Calculated properties

orthorhombic B8LaThW2 (Amm2, No. 38), under biaxial strain of +0.75% in the (001) plane; DFT-r2SCAN; length of lattice vector a: 3.775 angstrom; lattice constant b: 7.614 angstrom; lattice parameter c: 9.683 angstrom; crystallographic density D_x: 9.845 g cm⁻³; average nearest-neighbor distance: 2.065 angstrom; minimum distance from B to its nearest neighbors: 1.743 angstrom
monoclinic AlInN4Sc2 (Cm, No. 8); DFT-PBE; length of lattice vector a: 10.50 angstrom; lattice constant b: 3.163 angstrom; lattice parameter c: 5.460 angstrom; crystallographic density D_x: 5.342 g cm⁻³; average nearest-neighbor distance: 2.173 angstrom; conventional unit-cell parameter β: 99.49 degrees
HfNb3N4 (Cm); DFT-r2SCAN; length of lattice vector a: 6.013 angstrom; lattice constant b: 11.10 angstrom; lattice parameter c: 3.003 angstrom; crystallographic density D_x: 9.815 g cm⁻³; average nearest-neighbor distance: 2.207 angstrom
hexagonal LaPb2Ru3 (P6/mmm, No. 191), external pressure of 3 GPa; DFT-PBEsol; length of lattice vector a: 5.753 angstrom; lattice parameter c: 4.208 angstrom; crystallographic density D_x: 11.79 g cm⁻³; average nearest-neighbor distance: 2.787 angstrom; minimum distance from Ru to its nearest neighbors: 2.681 angstrom; maximum distance from Ru to its first-shell neighbors: 2.877 angstrom
tetragonal C2MoTa (P4/mmm, No. 123); DFT-PBE; length of lattice vector a: 3.128 angstrom; lattice parameter c: 4.425 angstrom; crystallographic density D_x: 11.54 g cm⁻³; average nearest-neighbor distance: 2.212 angstrom
rhombohedral GaO6Sc3 (R3, No. 146); DFT-r2SCAN; length of lattice vector a: 5.262 angstrom; lattice parameter c: 14.06 angstrom; crystallographic density D_x: 4.439 g cm⁻³; average nearest-neighbor distance: 2.016 angstrom
hexagonal Cu4Ge2Zr3 (P-62m, No. 189), +1% [1-100] uniaxial strain; DFT-PBEsol; length of lattice vector a: 6.412 angstrom; lattice parameter c: 3.959 angstrom; crystallographic density D_x: 7.975 g cm⁻³; average nearest-neighbor distance: 2.524 angstrom; minimum distance from Ge to its nearest neighbors: 2.477 angstrom; maximum distance from Ge to its first-shell neighbors: 2.773 angstrom
h-BN (P63/mmc), -2.4% uniaxial strain along [11-20]; rev-vdW-DF2; length of lattice vector a: 2.507 angstrom; lattice parameter c: 6.574 angstrom; crystallographic density D_x: 2.338 g cm⁻³; average nearest-neighbor distance: 1.431 angstrom; minimum distance from B to its nearest neighbors: 1.431 angstrom; maximum distance from B to its first-shell neighbors: 1.449 angstrom; vs lab value: unstrained BN (hexagonal (h-BN), P63/mmc): a = 2.504, c = 6.666 Å; unstrained BN (hexagonal, P63/mmc): density 2.26 g/cm³
cubic CeSb (Fm-3m, No. 225); DFT-PBEsol; length of lattice vector a: 6.256 angstrom; crystallographic density D_x: 7.104 g cm⁻³; average nearest-neighbor distance: 3.128 angstrom; minimum distance from Ce to its nearest neighbors: 3.128 angstrom; maximum distance from Ce to its first-shell neighbors: 3.128 angstrom; vs lab value: a = 6.42 Å (powder, X-ray diffraction)
Te4TiZr, nanosheet; DFT-PBEsol; length of lattice vector a: 3.763 angstrom; lattice constant b: 6.527 angstrom; average nearest-neighbor distance: 2.784 angstrom; vertical distance between the top and bottom atoms: 3.623 angstrom; minimum distance from Te to its nearest neighbors: 2.768 angstrom; maximum distance from Te to its first-shell neighbors: 2.859 angstrom
Hf3ZrO8 (Amm2); DFT-r2SCAN; length of lattice vector a: 3.572 angstrom; lattice constant b: 7.141 angstrom; lattice parameter c: 10.37 angstrom; crystallographic density D_x: 9.472 g cm⁻³; average nearest-neighbor distance: 2.056 angstrom; minimum distance from Zr to its nearest neighbors: 2.069 angstrom
monoclinic Bi2S3Sb2Te3 (Cm, No. 8), +1.5% [010] uniaxial strain; PBE+D3(BJ); length of lattice vector a: 19.31 angstrom; lattice constant b: 4.204 angstrom; lattice parameter c: 7.143 angstrom; crystallographic density D_x: 6.580 g cm⁻³; average nearest-neighbor distance: 2.827 angstrom; minimum distance from Bi to its nearest neighbors: 2.751 angstrom